Crystal, Symmetry, System, Method, Remark, Result, observed
Cu₂CdSiS₂Te₂, C2, +2% uniaxial strain along [001], BEEF-vdW, -, energy relative to the unstrained structure 1.202 meV atom⁻¹; applied uniaxial stress (σ > 0 for tension) 0.832 GPa, -
RbSiH3, P21/m, -, N12, -, average high-frequency dielectric constant 3.378; direction-averaged n(0) 1.838, -
SrHg3Ga, I4mm, on the lattice of SrZn3Ga, DFT-r2SCAN, -, computed energy gap 0.00 eV, -
Si₂CGe, P3m1, +0.8% biaxial strain in the (0001) plane, DFT-r2SCAN, -, lattice parameter a 3.479 Å; c lattice constant 5.882 Å; crystallographic density Dx 3.792 g/cc; ⟨dNN⟩ 2.045 Å; min. C–1NN distance 1.917 Å; longest C–neighbour distance in the first coordination sphere 2.080 Å, -
NiGe, P4/nmm, -, DFT (LDA), -, formation enthalpy -0.28 eV/atom, -
TaTi₃Si₂Ge₂, Pmmm, -, DFT-r2SCAN, -, formation enthalpy -0.40 eV/atom, -
TiMo₂Pt₂Al₃, P4mm, -, DFT-PBEsol, -, mean atomic volume 14.9 A^3/atom, -
Ta₂Au, I4/mcm, -, DFT-PBEsol, -, ρλ along the c-axis 12.76 10⁻¹⁶ Ω m², -
MgSn₃O₄, Pmm2, -, optB88-vdW, -, computed energy gap 0.46 eV, -
In₃Bi₂, P-3m1, -, PBEsol+D3, -, D(E) averaged from about 0.2 eV below to about 0.2 eV above EF 0.387 states/eV per atom, -
Sr4B2O6BrCl, P3m1, -, DFT-HSE06, -, computed smallest valence-to-conduction band gap at the same k-point 4.690 eV; directionally averaged hole effective mass (harmonic mean) 1.422 m_e, -
LuSeO3F, P21/m, -, SevenNet-l3i5 (machine-learned potential), -, highest Γ-point phonon frequency of the simulation cell 832.5 1/cm, -
Al2B4N3P3, C222, -, DFT-r2SCAN, -, bulk modulus B0 188 GPa, -
Li, Im-3m, -1.2% uniaxial strain along [001], OFR2, -, D(E) averaged from about 0.2 eV below to about 0.2 eV above EF 0.470 states/eV per atom; avg. Fermi velocity vF 8.500 10⁵ m/s; orientationally averaged unscreened plasma frequency 6.835 eV; free-carrier plasma energy in the ab plane 6.834 eV; c-axis Drude plasma frequency 6.837 eV; directionally averaged resistivity–mean free path product 9.229 10⁻¹⁶ Ω m², "unstrained Li (Im-3m): plasma energy = 6.4 eV (Drude fit to optical data), plasma energy = 6.4 eV (by fitting optical data)"
Nb₂PtNi, P4/mmm, -, DFT-r2SCAN, -, formation enthalpy -0.43 eV/atom, -
Ga₃AsSb₂, P3m1, at 6 GPa, DFT (LDA), -, D(E) averaged from about 0.2 eV below to about 0.2 eV above EF 0.025 states/eV per atom, -
α-titanium, -, +2.4% biaxial strain in the (10-10) plane, GFN1-xTB (tight binding), -, energy relative to the unstrained structure 16.50 meV atom⁻¹; half-trace of the in-plane stress tensor (compression negative) 5.341 GPa, -
Al₂BPAs₂, P3m1, -, DFT-r2SCAN, -, electron effective mass 0.17 m_e, -
RuCuAl₂, R3m, -, DFT-PBEsol, -, D(E) averaged from about 0.2 eV below to about 0.2 eV above EF 0.519 states/eV per atom; Voigt–Reuss–Hill shear modulus 65.07 GPa; Young's modulus (Voigt–Reuss–Hill average) 170.5 GPa; c11 225.3 GPa; c12 102.0 GPa; c13 103.3 GPa, -
Ta₄W, R-3m, -, r2SCAN+rVV10, -, mean atomic volume 17.4 A^3/atom, -
CoNi₂Ga, P4/mmm, -3% uniaxial strain along [001], r2SCAN+rVV10, -, net spin moment 0.54 μ_B/atom, -
AgAuSn2, P4/mmm, on the lattice of AgInSn2, DFT-HSE06, without LO-TO splitting, highest phonon wavenumber at q = 0 (without LO–TO splitting) 74 1/cm, -
MgO, F-43m, -, DFT-PBEsol, -, ΔE relative to P63/mmc 85.16 meV atom⁻¹, -
SrAlGaPo₄, I222, -, PET-MAD-S 1.6+D3(BJ) (machine-learned potential), -, lowest ω_opt(Γ) (< 0 if imaginary) 35.13 1/cm, -